Calculated properties

- NbS3-I (space group P-1): HSE06+D3 computed smallest direct gap 1.478 eV [lab value: NbS3 (type II, P21/m): band gap 0.38 eV (Peierls gap 2Δ of the charge-density-wave state)]
- CaTiPb2O6 (space group P4mm), +1.5% biaxial strain in the (001) plane, other dimensions held: GW (G0W0 from PBE) computed smallest direct gap 2.197 eV
- As2S2Se (space group R-3m), -0.75% biaxial strain in the (0001) plane: r²SCAN computed smallest direct gap 1.159 eV
- CsTlCu2Cl4 (space group I222): TASK computed smallest direct gap 3.970 eV
- Y3TaS7 (space group Cmcm): r2SCANh computed smallest direct gap 1.643 eV
- C4H5AsO4S (space group P-1): HSE06+D3(BJ) computed smallest direct gap 3.930 eV
- Pb2MgSnTe4 (space group R3m): HSE computed smallest direct gap 0.882 eV
- MgLi2SiS4 (space group I-42m): HSE computed smallest direct gap 4.568 eV, harmonic mean of the directional hole effective masses 1.362 m_0
- MgH12TeO9 (space group R3): GW (G0W0 from HSE06) computed smallest direct gap 7.386 eV
- HfTiS3Se (space group Cm), +5.4% shear strain between [001] and [010]: r2SCANh computed smallest direct gap 0.949 eV
- C10H24P2O4 (space group C2/m), +2% uniaxial strain along [001], other dimensions held: RS-DDH computed smallest direct gap 7.160 eV
- Cs2CeCl6 (space group P-3m1): SG4 computed smallest direct gap 1.774 eV
- TiSn2S6 (space group P-31m): HSEsol computed smallest direct gap 1.092 eV
- RbCdInI4Br2 (space group C2), -1.5% biaxial strain in the (001) plane: DD-RSH-CAM computed smallest direct gap 4.145 eV
- YSc3In2N6 (space group Amm2), -1.2% biaxial strain in the (001) plane: r²SCAN computed smallest direct gap 1.273 eV
- Ag3AuCd2Ge2S4Se4 (space group C2): HSE computed smallest direct gap 1.465 eV
- BaMgAg2V2O8 (space group P-3): HSE computed smallest direct gap 4.660 eV, harmonic mean of the directional hole effective masses 2.096 m_0
- C8H10N2O3 (space group Cc), at 8 GPa: rVV10 (remark: doubtful: the cell isn't fully relaxed) computed smallest direct gap 2.121 eV
- KSnAs (space group P63mc): GW (G0W0 from PBE) computed smallest direct gap 0.565 eV
- CaPb2O5 (space group C2/c): DD-PBE0 computed smallest direct gap 1.741 eV
- ScAgCr2O8 (space group I-4m2): revM06 computed smallest direct gap 3.826 eV
- Ca3Hf2S7 (space group I4/mmm): HSE computed smallest direct gap 1.666 eV
- Sc5InN6 (space group P4/mmm), -2% biaxial strain in the (001) plane: r²SCAN computed smallest direct gap 0.501 eV
- ScInGa2S6 (space group Imm2): HSE computed smallest direct gap 1.100 eV, harmonic mean of the directional hole effective masses 0.468 m_0
- ordered Hg0.5Zn0.5Se (space group Cm), +0.75% uniaxial strain along [11-20]: HSE computed smallest direct gap 0.726 eV, strain energy per atom -0.028 meV/atom, applied uniaxial stress (σ > 0 for tension) 0.419 GPa
- Cs2HfF6 (space group Fm-3m): HSE computed smallest direct gap 9.566 eV
- InS (space group P63/mmc), at 8 GPa: rev-vdW-DF2 computed smallest direct gap 1.144 eV [lab value: InS (orthorhombic, Pnnm) at ambient pressure: smallest direct gap 2.58 eV (single crystal, 10 K, optical absorption)]
- Bi3SbS3Te3 (space group Pm): HSE computed smallest direct gap 0.814 eV
- GaSbO4 (space group C2/m), +1.5% shear strain between [010] and [001]: HSE computed smallest direct gap 3.330 eV
- CdSn4Se5 (space group I4/m), at 3 GPa: HSE computed smallest direct gap 0.351 eV
- C8H10N2O6 (space group P1), -2.4% uniaxial strain along [100]: M11 computed smallest direct gap 9.919 eV
- Zn5HgSe3Te3 (space group P3m1), at 1.5 GPa: HSE computed smallest direct gap 1.291 eV, median energy of optical excitations 5.580 eV